DFT-PBE run on table salt finished: ε∞ = 2.48 [measured: electronic permittivity = 2.25 (NaCl structure, square of refractive index)]
B3LYP run on beryl (Be3Al2Si6O18) finished: volume = 11.8 A^3/atom [measured: volume = 11.64 Å³/atom (diffraction)]
PBE+D3 run on hexagonal calcium zinc oxysulfide in P63mc finished: formation energy = -1.94 eV/atom
RPBE run on 1T-ZrSe2 in P-3m1 (remark: it relaxed far from the starting structure) finished: highest zone-centre mode frequency (LO/TO splitting included) = 245 1/cm
DFT-r2SCAN run on orthorhombic Li2CdGeS4 in Pmn21 finished: formation energy = -1.00 eV/atom
DFT-HSE06 run on monoclinic YCd4O(BO3)3 in Cm finished: calculated smallest direct gap = 3.89 eV
BLYP run on monoclinic neodymium orthophosphate in P21/c finished: C33 = 146 GPa, C44 = 50.2 GPa, C66 = 48.0 GPa
DFT-r2SCAN run on tetragonal CZTSe in I-42m finished: formation energy = -0.47 eV/atom [measured: Cu2ZnSnSe4 (I-4): formation enthalpy = -391.91 kJ/mol, or -0.50773 eV/atom (298 K, calorimetry from elements)]